First-principles data

[LDA] wurtzite CdS in P63mc: volume = 24.1 Å³ per atom [experimental value: volume 25.12 Å³/atom (diffraction)]
[PBE+D3(BJ)] 2H-WSe2, biaxial ε∥ = -1.6%, (0001) plane: volume = 19.4 Å³ per atom [experimental value: unstrained WSe2 (P63/mmc): volume 20.26 Å³/atom (diffraction)]
[PET-MAD-S 1.6 (machine-learned potential)] HfZr3O8 in Cmmm, at 2 GPa: volume = 10.8 Å³ per atom
[vdW-DF-cx] rock-salt CdTe: volume = 27.6 Å³ per atom [experimental value: CdTe (F-43m): volume 34.01 Å³/atom (diffraction)]
[LDA] In3BP4 in P-43m, no. 215: volume = 20.6 Å³ per atom
[PBEsol] MnFe2Ga in I4/mmm, +0.75% biaxial strain in the (001) plane: volume = 11.1 Å³ per atom
[PBE] PdTe2 in Pa-3: volume = 24.9 Å³ per atom [experimental value: PdTe2 (P-3m1): volume 23.90 Å³/atom (113 K, diffraction)]
[Tersoff (force field)] SiGe in P-3m1, no. 164, biaxial ε∥ = -1.2%, (0001) plane: volume = 20.9 Å³ per atom